## C2H6N10S2 (P-1, #2)
HSE06+D3 results
calculated direct band gap: 3.473 eV

## SnBiSe3 (R-3, #148), (0001) in-plane biaxial strain of -0.8%
optB88-vdW results
calculated direct band gap: 0.226 eV

## AgAu3Ga4O8 (R-3m)
hybrid DFT (HSE06) results
calculated direct band gap: 1.268 eV

## wurtzite GaAs (P63mc, #186), biaxially strained by +3% in the (11-20) plane, cell otherwise fixed
MN15 results
calculated direct band gap: 1.977 eV
experimental value: unstrained GaAs (F-43m): band gap 1.43 eV (bulk)

## Mo2SSe2Te (P3m1), +1% biaxial strain in the (0001) plane
hybrid DFT (HSE06) results
calculated direct band gap: 0.915 eV

## ordered Zr0.25Ti0.75O2 (Pm, #6), [010] axis strained by +2.4%, remaining dimensions unchanged
hybrid DFT (HSE06) results
calculated direct band gap: 4.135 eV

## AuPbTeF (P4/nmm, #129)
hybrid DFT (HSE06) results
calculated direct band gap: 1.479 eV

## In4Ga2Te3Se3 (P3m1, #156)
N12-SX results
calculated direct band gap: 1.050 eV

## C28H22O2S4 (P21/c, #14), under 0.5 GPa
r2SCAN+rVV10 results
calculated direct band gap: 1.358 eV

## chalcopyrite ZnGeAs2 (I-42d)
r2SCAN0 results
calculated direct band gap: 1.812 eV
experimental value: band gap 1.15 eV

## Cd6S2Se3Te (Cm, #8), (001) in-plane biaxial strain of -1.6%
PBE0-1/3 results
calculated direct band gap: 2.406 eV

## HgBr (I4/mmm, #139)
DFT (LDA) results
calculated direct band gap: 2.660 eV

## CsTaAs2O8 (C2/m), -1% biaxial strain in the (010) plane
DFT (r2SCAN) results
calculated direct band gap: 3.572 eV

## Ca2AuO2Cl (R-3m, #166), biaxially strained by +2% in the (0001) plane, cell otherwise fixed
DFT (LDA) results
calculated direct band gap: 2.713 eV

## PF3 (P63, #173), under 4 GPa
DD-r2SCANH results
calculated direct band gap: 10.26 eV

## CuAgGeS3 (Cm), -1.5% biaxial strain in the (001) plane
hybrid DFT (HSE06) results
calculated direct band gap: 0.748 eV